{"compound": "2H-LiNbS2", "method": "PBE", "volume [Å³/atom]": 16, "experimental value": "volume 15.49 Å³/atom (diffraction)"}
{"compound": "tetragonal ordered Sn0.5Si0.5O2", "space_group": "P-421m, No. 113", "system": "neutral vacant Sn site, 24-site supercell", "method": "SCAN", "net spin magnetic moment per cell [μB]": 4, "largest on-site spin moment [μB]": 0.498}
{"compound": "Cd3Zn2S5", "space_group": "Cm", "system": "(010) surface, 5.9 Å film", "method": "PET-OMat-S (machine-learned potential)", "surface energy σ [J/m2]": 0.4}
{"compound": "cubic scandium mononitride (0 0 1)", "system": "film thickness 8.9 Å", "method": "PW91", "remark": "doubtful: it includes the strain energy of another functional's geometry", "surface energy σ [J/m2]": 1.1}
{"compound": "trigonal In5GaP6 (10-10)", "space_group": "P31m, No. 157", "system": "film thickness 12.5 Å", "method": "PBE", "average nearest-neighbor distance ⟨dNN⟩ [Å]": 2.487, "vertical distance between the film's topmost and bottommost nuclei [Å]": 10.94, "minimum interatomic distance [Å]": 2.386}
{"compound": "orthorhombic nickel monosilicide (1 0 0)", "space_group": "Pnma, No. 62", "system": "film thickness 13.0 Å", "method": "PBE", "DOS near EF (about ±0.2 eV) [states/eV per atom]": 0.455}
{"compound": "hexagonal HfWN2 (11-20)", "space_group": "P-6m2, No. 187", "system": "film thickness 4.4 Å", "method": "PBE", "work function Φ [eV]": 4.0}
{"compound": "tetragonal TiIrO4", "space_group": "I-4m2, No. 119", "system": "neutral vacant Ti site, 30 atoms per supercell, pure elements as reference", "method": "PBE", "energy of formation [eV]": 8.3}
{"compound": "TiSTe", "system": "neutral Te-on-Ti antisite in a sheet, with +3% equibiaxial in-plane strain applied to a 36-atom cell", "method": "PBEsol", "remark": "doubtful", "conduction band minimum below the vacuum level [eV]": 4.9}
{"compound": "Rb2CdI3Cl", "space_group": "Immm", "method": "PBEsol", "remark": "doubtful: the cell and its end members may not have kept one structure", "mixing enthalpy with respect to I4/mmm Rb2CdCl4 and I4/mmm Rb2CdI4 [meV/atom]": -1.702}
{"compound": "tetragonal barium peroxide (0 0 1)", "system": "film thickness 13.8 Å", "method": "PET-MAD-S 1.6 (machine-learned potential)", "surface energy σ [J/m2]": 0.3}
{"compound": "monoclinic VSn2S6", "space_group": "C2/m, No. 12", "system": "2D sheet, 2L", "method": "PBE+D3(BJ)", "average nearest-neighbor distance ⟨dNN⟩ [Å]": 2.451, "z_max − z_min of the atomic positions [Å]": 8.917, "average interlayer spacing [Å]": 5.654}
{"compound": "B1 zirconium mononitride", "system": "P dopant on a N site, doped with 12.5% phosphorus", "method": "vdW-DF2", "remark": "doubtful: the k-mesh, or the interpolation on it, may be too coarse", "DOS near EF (about ±0.4 eV) [states/eV per atom]": 0.328}
{"compound": "3R-MoSe2", "space_group": "R3m", "system": "sheet, 5 layers", "method": "PBE+D3(BJ)", "electron effective mass m* [mₑ]": 0.65}
{"compound": "triclinic Sn5Si7", "space_group": "P1, No. 1", "system": "neutral vacant Si site (site 5 of 7), Sn-rich case, periodic cell with 24 atoms", "method": "LDA", "remark": "doubtful: it includes the strain energy of another functional's geometry", "energy of formation [eV]": 2.2}
{"compound": "rhombohedral InAlO3 (11-20)", "space_group": "R3c, No. 161", "system": "film thickness 5.1 Å", "method": "LDA", "conduction band minimum below the vacuum level [eV]": 5.0}
{"compound": "tetragonal MnAu2 (0 0 1)", "space_group": "I4/mmm, No. 139", "system": "film thickness 17.4 Å", "method": "LDA", "DOS near EF (about ±0.2 eV) [states/eV per atom]": 0.432, "spin polarisation of the electronic states near the Fermi level [%]": -36.32, "largest on-site spin moment [μB]": 3.779}
{"compound": "trigonal Ti3CN2", "space_group": "P-3m1, No. 164", "method": "PBE", "DOS near EF (about ±0.4 eV) [states/eV per atom]": 0.376}
{"compound": "tantalum(IV) sulfide", "system": "Nb dopant on a Ta site in a sheet, doped with 25% niobium", "method": "PBEsol", "remark": "doubtful", "work function Φ [eV]": 5.2}
{"compound": "monoclinic W2Mo2Se3Te5", "space_group": "Pm, No. 6", "system": "Sb dopant on a Te site (site 3 of 5), doped with 10% antimony", "method": "PBE+D3(BJ)", "DOS near EF (about ±0.4 eV) [states/eV per atom]": 0.351}
{"compound": "triclinic Hf4AgZnAl2Ga4", "space_group": "P-1, No. 2", "method": "PBEsol", "E_f [eV per atom]": -0.4}
{"compound": "trigonal ordered Al0.5In0.5N", "space_group": "P3m1, No. 156", "method": "GW (G0W0 from PBE)", "theoretical electronic band gap [eV]": 1.7, "experimental value": "Al0.5In0.5N (alloy, wurtzite, P63mc): optical gap 2.56 eV (film, sputtered on sapphire, degenerate n-type 10^20-10^21 cm-3, Burstein-Moss shifted)"}
{"compound": "HfZrSnGeO8", "space_group": "Pm", "method": "PBE", "volume [Å³/atom]": 12}
{"compound": "rhombohedral LiNiOS (11-20)", "space_group": "R3m, No. 160", "system": "film thickness 9.1 Å", "method": "PBE+U", "theoretical electronic band gap [eV]": 0.0}
{"compound": "Th3P4-type hafnium(IV) nitride", "system": "neutral Li at an interstitial site, 28-site supercell", "method": "PBE", "theoretical width of the largest electronic gap close to EF [eV]": 0.936, "theoretical energy gap between occupied and unoccupied states [eV]": 0.000, "experimental value": "undoped Hf3N4 (cubic (c-Hf3N4), I-43d): band gap 1.8 eV"}
{"compound": "orthorhombic ordered Mg0.4Zn0.6O", "space_group": "Imm2, No. 44", "method": "MACE-MPA-0 (machine-learned potential)", "E_f [eV per atom]": -2.0}
{"compound": "AuCuSn2", "space_group": "P-3m1", "system": "(11-20) surface, 8.6 Å film", "method": "PBE", "work function Φ [eV]": 4.4}
{"compound": "monoclinic ordered Ge0.5Si0.5O2", "space_group": "C2, No. 5", "system": "neutral vacant Si site, 36-site supercell", "method": "PBEsol", "net spin magnetic moment per cell [μB]": 2, "largest on-site spin moment [μB]": 0.587}
{"compound": "tetragonal LiFeP", "space_group": "P4/nmm, No. 129", "system": "Co dopant on a Fe site, 1/8 substitution", "method": "r2SCAN", "DOS near EF (about ±0.4 eV) [states/eV per atom]": 0.409}
{"compound": "rhombohedral TlGaPAs (11-20)", "space_group": "R3m, No. 160", "system": "film thickness 4.1 Å", "method": "LDA", "surface energy σ [J/m2]": 0.5}
{"compound": "gamma-TiCu (1 0 0)", "system": "film thickness 9.4 Å", "method": "SCAN", "remark": "doubtful: it includes the strain energy of another functional's geometry", "surface energy σ [J/m2]": 2.3}
{"compound": "FeBC", "space_group": "P63mc", "system": "(10-10) surface, 9.4 Å film", "method": "PBE", "average nearest-neighbor distance ⟨dNN⟩ [Å]": 1.742, "vertical distance between the film's topmost and bottommost nuclei [Å]": 8.632, "minimum interatomic distance [Å]": 1.504}